First-principles data

Pb2Cd2SSe3 (Cm), at 1.5 GPa
functional: DFT-PBEsol
hole mass (harmonic mean over directions): 0.416 m_e

Cs2PuO2Cl4 (C2/m, monoclinic)
functional: DFT-PBEsol
remark: doubtful: the gap is so narrow that the bands may be crossed or inverted
calculated band gap: 0.11 eV

Ti4SnSiC2 (P-6m2, hexagonal), ε_[11-20] = -0.5%, uniaxial
functional: DFT-r2SCAN
mean transverse strain: 0.111 %

Cu3CS4 (I-42m, tetragonal)
functional: DFT-r2SCAN
density of states within about 0.2 eV of the Fermi level: 0.628 states/eV per atom

WCoNi2Ge2 (P4mm, tetragonal)
functional: DFT-r2SCAN
density: 10.69 g/cm³
mean distance to the nearest neighbour: 2.395 Å
lattice constant a: 3.565 Å
lattice constant c: 6.177 Å
mean distance from the Co site to its 13 nearest neighbours: 2.803 Å

WSb2 (Pnnm, orthorhombic)
functional: PET-OMAD-S (machine-learned potential)
volume: 22.6 Å³ per atom

Ti2Fe2Rh2AlGa (P-4m2, tetragonal)
functional: TPSS
remark: doubtful: it includes the strain energy of another functional's geometry
formation energy: -0.74 eV per atom

FeCoAl2 (I4/mmm, tetragonal)
functional: MACE-MPA-0 (machine-learned potential)
volume: 11.6 Å³ per atom

WRh (Pmma, orthorhombic)
functional: N12
volume: 14.6 Å³ per atom

SiCl2F3I (Cmce), at 0.5 GPa
functional: HSE06+D3(BJ)
volume: 21.7 Å³ per atom

C14H8Hg2I4S6 (P-1, triclinic), +0.75% equibiaxial strain in (001)
functional: rVV10
mean electron effective mass: 1.98 electron masses

PdCu6Ge (P-6m2, hexagonal)
functional: DFT-HSE06
calculated band gap: 0.00 eV

VIrRhCo (Pmmm, orthorhombic)
functional: r²SCAN+rVV10
volume: 12.6 Å³ per atom

MnIr2Ge (Fm-3m, cubic)
functional: TM
volume: 13.8 Å³ per atom

K2SrZn2S4 (C2/m, monoclinic)
functional: DFT-HSE06
calculated band gap: 3.29 eV

PtS2 (R-3m)
functional: rev-vdW-DF2
volume: 22.1 Å³ per atom
lab value: PtS2 (P-3m1): volume 18.26 Å³/atom (diffraction)

Au2CuZn (P4/mmm)
functional: DFT-PBEsol
remark: doubtful
mean Fermi velocity: 11.47 10⁵ m/s

HfTi2Cu4Si4 (Imm2, orthorhombic), -0.5% equibiaxial strain in (010)
functional: DFT-r2SCAN
volume: 13.8 Å³ per atom

CoNi4Ag3 (P4mm, tetragonal), (100) biaxial strain, ε∥ = +3%, ε⊥ = 0
functional: DFT-PBEsol
density of states within about 0.2 eV of the Fermi level: 1.152 states/eV per atom
spin polarisation near the Fermi level: -67.32 %
largest spin moment on one atom: 1.835 μB
energy relative to the unstrained cell: 22.25 meV/atom
mean in-plane stress, positive in tension: 8.750 GPa

SrSc2S3O (Cmc21), +2.25% biaxial strain in the (001) plane
functional: DFT-HSE06
volume: 20.2 Å³ per atom

Ti2Fe2Rh2InAl (P-4m2, tetragonal)
functional: DFT-r2SCAN
elastic constant C44: 122.4 GPa
Poisson's ratio (Hill average): 0.259
longitudinal speed of sound in a polycrystal: 6.537 km/s
transverse speed of sound in a polycrystal: 3.728 km/s
elastic Debye temperature: 514.4 K

B20 MnSi (P2_13, cubic)
functional: DFT-HSE06
calculated band gap: 0.00 eV
lab value: band gap 0 eV (a metal, no gap)

LaSn (Cmcm, orthorhombic), [100], [010] shear strain component = +4.5%
functional: DFT-r2SCAN
density of states within about 0.2 eV of the Fermi level: 0.755 states/eV per atom
mean Fermi velocity: 3.487 10⁵ m/s
energy relative to the unstrained cell: 5.795 meV/atom
shear stress: 1.281 GPa

SnBi2ZrO6 (R3, rhombohedral), [0001], [1-100] shear strain component = +4.5%
functional: r²SCAN50
calculated smallest direct gap: 5.444 eV